Calculated properties

[r2SCAN] Co2AuSn4 (No. 166), 5 GPa: unit cell dimension a = 4.101 Å, c-axis lattice parameter = 26.79 Å, theoretical density = 10.08 g/cm^3, average distance from each atom to its closest neighbor = 2.584 Å, minimum first-shell distance around Sn = 2.553 Å, longest Sn bond length in the first coordination shell = 3.141 Å
[r2SCAN] ScRhPtSn (I-4m2), +4.5% biaxial strain in the (110) plane: unit cell dimension a = 4.272 Å, c-axis lattice parameter = 7.938 Å, theoretical density = 10.61 g/cm^3, average distance from each atom to its closest neighbor = 2.916 Å, minimum first-shell distance around Sc = 2.916 Å, longest Sc bond length in the first coordination shell = 3.120 Å
[PBEsol] Mn2CuGe (No. 123), parallel magnetic moments: unit cell dimension a = 3.681 Å, c-axis lattice parameter = 3.590 Å, theoretical density = 8.398 g/cm^3, average distance from each atom to its closest neighbor = 2.571 Å
[r2SCAN] Pd2AuTl (P42/mmc), at 4 GPa: unit cell dimension a = 6.682 Å, c-axis lattice parameter = 6.083 Å, theoretical density = 15.02 g/cm^3, average distance from each atom to its closest neighbor = 2.805 Å, minimum first-shell distance around Au = 2.800 Å, longest Au bond length in the first coordination shell = 3.341 Å
[r2SCAN] In5N2P2Sb (No. 160), 3 GPa: unit cell dimension a = 3.913 Å, c-axis lattice parameter = 50.02 Å, theoretical density = 5.903 g/cm^3, average distance from each atom to its closest neighbor = 2.334 Å, minimum first-shell distance around In = 2.125 Å, longest In bond length in the first coordination shell = 2.518 Å
[PBEsol] MnCoPd2Ni2 (No. 10): unit cell dimension a = 4.399 Å, unit-cell edge length b = 2.651 Å, c-axis lattice parameter = 6.327 Å, theoretical density = 10.01 g/cm^3, average distance from each atom to its closest neighbor = 2.523 Å, interaxial angle β in the conventional cell = 93.14 degrees
[HSE06] Mg4ZnCdO6 (C2): unit cell dimension a = 5.312 Å, unit-cell edge length b = 9.152 Å, c-axis lattice parameter = 5.292 Å, theoretical density = 5.093 g/cm^3, average distance from each atom to its closest neighbor = 2.079 Å, interaxial angle β in the conventional cell = 109.9 degrees
[r2SCAN] Ni12AlSi3 (No. 123), +4.5% [001] uniaxial strain: unit cell dimension a = 3.430 Å, c-axis lattice parameter = 14.55 Å, theoretical density = 7.912 g/cm^3, average distance from each atom to its closest neighbor = 2.426 Å, minimum first-shell distance around Al = 2.425 Å, longest Al bond length in the first coordination shell = 2.551 Å
[r2SCAN] WMoRuCu (No. 25), 7.5 GPa: unit cell dimension a = 2.734 Å, unit-cell edge length b = 4.317 Å, c-axis lattice parameter = 4.697 Å, theoretical density = 13.31 g/cm^3, average distance from each atom to its closest neighbor = 2.651 Å, minimum first-shell distance around W = 2.683 Å
[r2SCAN] ordered In0.5Ga0.5P (No. 156), -1.5% (0001) biaxial strain: unit cell dimension a = 3.941 Å, c-axis lattice parameter = 6.664 Å, theoretical density = 4.567 g/cm^3, average distance from each atom to its closest neighbor = 2.399 Å, minimum first-shell distance around In = 2.484 Å, longest In bond length in the first coordination shell = 2.550 Å
[r2SCAN] ordered InAs0.2Sb0.8 (No. 160), +1.5% (0001) biaxial strain: unit cell dimension a = 4.646 Å, c-axis lattice parameter = 55.54 Å, theoretical density = 5.451 g/cm^3, average distance from each atom to its closest neighbor = 2.796 Å, minimum first-shell distance around Sb = 2.835 Å, longest Sb bond length in the first coordination shell = 2.849 Å
[r2SCAN+rVV10] MnVSe3 (P21/m), +1.5% biaxial strain in the (001) plane: unit cell dimension a = 6.845 Å, unit-cell edge length b = 3.542 Å, c-axis lattice parameter = 9.044 Å, theoretical density = 5.490 g/cm^3, average distance from each atom to its closest neighbor = 2.488 Å, minimum first-shell distance around Mn = 2.470 Å
[r2SCAN] Ti2Ge (No. 140): unit cell dimension a = 6.178 Å, c-axis lattice parameter = 5.076 Å, theoretical density = 5.772 g/cm^3, average distance from each atom to its closest neighbor = 2.616 Å
[r2SCAN] Na2HgMnCl6 (R3), no spin: unit cell dimension a = 6.708 Å, c-axis lattice parameter = 17.30 Å, theoretical density = 3.799 g/cm^3, average distance from each atom to its closest neighbor = 2.451 Å
[HSE06+D3] C6H4F8N2O6 (No. 2), +1.6% (100) biaxial strain: unit cell dimension a = 5.005 Å, unit-cell edge length b = 6.428 Å, c-axis lattice parameter = 9.162 Å, theoretical density = 2.036 g/cm^3, average distance from each atom to its closest neighbor = 1.260 Å, minimum first-shell distance around O = 1.199 Å
[r2SCAN] KRbSe2O8F2 (P1), -1% biaxial strain in the (010) plane: unit cell dimension a = 5.465 Å, unit-cell edge length b = 5.926 Å, c-axis lattice parameter = 7.541 Å, theoretical density = 3.290 g/cm^3, average distance from each atom to its closest neighbor = 1.740 Å, minimum first-shell distance around Rb = 2.813 Å
[r2SCAN] MoPd2Cu (No. 139): unit cell dimension a = 3.796 Å, c-axis lattice parameter = 7.840 Å, theoretical density = 10.94 g/cm^3, average distance from each atom to its closest neighbor = 2.684 Å
[HSE06] Sr2AlNbO6 (Fm-3m), +2.25% biaxial strain in the (111) plane: unit cell dimension a = 7.858 Å, theoretical density = 5.359 g/cm^3, average distance from each atom to its closest neighbor = 2.105 Å, minimum first-shell distance around O = 1.942 Å, longest O bond length in the first coordination shell = 1.987 Å, strain perpendicular to the (111) plane = -1.159 % [measured: unstrained Sr2AlNbO6 (Fm-3m): a = 7.786 Å (experimental cell edge)]
[PBEsol] Co3Ni2Cu (P4mm): unit cell dimension a = 2.450 Å, c-axis lattice parameter = 10.52 Å, theoretical density = 9.404 g/cm^3, average distance from each atom to its closest neighbor = 2.426 Å
[PBEsol] MnRu2Li (No. 166), 3 GPa: unit cell dimension a = 4.044 Å, c-axis lattice parameter = 9.888 Å, theoretical density = 9.391 g/cm^3, average distance from each atom to its closest neighbor = 2.471 Å, minimum first-shell distance around Mn = 2.471 Å, longest Mn bond length in the first coordination shell = 2.476 Å
[PBEsol] Ba3In2O5Se (No. 123): unit cell dimension a = 4.212 Å, c-axis lattice parameter = 11.49 Å, theoretical density = 6.518 g/cm^3, average distance from each atom to its closest neighbor = 2.409 Å
[r2SCAN] Ti5WCo4 (No. 123), 4 GPa: unit cell dimension a = 3.010 Å, c-axis lattice parameter = 14.62 Å, theoretical density = 8.264 g/cm^3, average distance from each atom to its closest neighbor = 2.564 Å, average of the 8 shortest interatomic distances from the Co site = 2.564 Å
[HSE06] Fe2P2O7 (No. 12), +1% [010] uniaxial strain: unit cell dimension a = 6.517 Å, unit-cell edge length b = 8.062 Å, c-axis lattice parameter = 4.711 Å, theoretical density = 3.903 g/cm^3, average distance from each atom to its closest neighbor = 1.614 Å, minimum first-shell distance around O = 1.516 Å
[r2SCAN] BaTa4C6 (No. 123), -1% [110] uniaxial strain: unit cell dimension a = 4.271 Å, c-axis lattice parameter = 9.125 Å, theoretical density = 9.309 g/cm^3, average distance from each atom to its closest neighbor = 2.185 Å, minimum first-shell distance around Ba = 2.994 Å, longest Ba bond length in the first coordination shell = 3.228 Å